DFT results

- Sc2Mn3Co (Cmcm), (010) surface: r²SCAN work function 3.52 eV
- FeRhAl2 (I4/mmm), double counting: fixed, bands: r2scan, kelvin: 600: r²SCAN+DMFT at 600 K with a fixed double counting, paramagnetic paramagnet's gap by DMFT 0.0 eV, paramagnet's largest lasting local moment along one axis by DMFT 0.55 μB, largest instantaneous local moment along one axis by DMFT 1.67 μB
- triclinic VMn2Te5 (P-1): r²SCAN+rVV10 largest atomic moment 4.03 μB, magnetisation 0.51 T, size of the spin polarisation at Fermi level 83 %, lead of parallel spins over the best other order 28 meV per magnetic atom
- cubic triiron aluminide (Pm-3n): r²SCAN net moment 1.82 μB per atom [measured: Fe3Al (Fm-3m): saturation moment per atom = 1.3 μB]
- orthorhombic Al2Fe3Si4 (Cmcm): PBEsol+DMFT at 600 K with a fixed double counting magnetic ions' share of the states at the poorer edge of the gap by DMFT, taken as 0 if there is no gap or a wide band sets it 0.00 %
- tetragonal MnAs2O4 (P42/mbc): HSE06 computed band gap 3.25 eV
- tetragonal TiYN (P4/nmm): r²SCAN volume 16.1 Å³ per atom
- triclinic Ta2HfLu3Li2O11N (P1): r²SCAN computed band gap 3.88 eV
- monoclinic GeBO3 (Cm): r²SCAN volume 16.5 Å³ per atom
- monoclinic TaRuAgO5 (P21/c): r²SCAN energy of formation -1.80 eV per atom
- L10 HgPt: r²SCAN volume 17.6 Å³ per atom [measured: volume = 16.88 Å³/atom (diffraction)]
- orthorhombic CuNi2Mo (Pmma): r²SCAN volume 11.9 Å³ per atom
- BaSr5As3 (R-3): r²SCAN (remark: the magnetic order is undecided) net moment 0.13 μB per atom
- monoclinic NiNb3Si2 (P21/m): r²SCAN volume 14.9 Å³ per atom
- orthorhombic Sc6CoCu5O13 (Amm2): r²SCAN+U bulk modulus 156 GPa
- triclinic CrPtZnO3 (P-1): r²SCAN+U largest atomic moment 2.38 μB, magnetisation 0.00 T, size of the spin polarisation at Fermi level 0.00 %, lead of parallel spins over the best other order -20 meV per magnetic atom